Computed values

With PBEsol, we obtain for Co2FeGa (space group Fm-3m) an elastic Debye temperature of 486.5 K.
With PBEsol, we obtain for AgAu3In (space group C2/c) an elastic Debye temperature of 160.5 K.
Calculations on AsB4N2P (space group Cm) with MACE-MPA-0 (machine-learned potential) yield an elastic Debye temperature of 773.7 K.
Calculations on BaSrPb2Se4 (space group P2/m) with r²SCAN yield an elastic Debye temperature of 212.9 K.
With MACE-MPA-0 (machine-learned potential), we obtain for SrO (space group P63/mmc) an elastic Debye temperature of 321.0 K. Experiment gives SrO (rock salt, Fm-3m) a Debye temperature of 437.8 K (298 K, from elastic constants, Hill average of single-crystal elastic constants, ultrasonic pulse).
Calculations on AsBrSr2 (space group R-3m) with BEEF-vdW yield an elastic Debye temperature of 210.1 K.
Calculations on Li2MgSe4Si (space group I-42m) with PBEsol yield an elastic Debye temperature of 237.6 K.
Calculations on C4H4Br2HgN2 (space group C2/c) with HSE06+D3(BJ) yield an elastic Debye temperature of 141.1 K.
With PBEsol, we obtain for CuHgScTe3 (space group Cm) an elastic Debye temperature of 119.8 K.
Calculations on Cd3HgSeTe3 (space group P3m1) with r²SCAN yield an elastic Debye temperature of 155.9 K.
With PBEsol, we obtain for Cl5Cs2Tl (space group I4mm) an elastic Debye temperature of 93.50 K.
Calculations on niobium disilicide (NbSi2) (space group Cmcm) with r²SCAN yield an elastic Debye temperature of 545.8 K. Measurements on NbSi2 (P6222) find a Debye temperature of 688 K (from elastic constants, resonant ultrasound).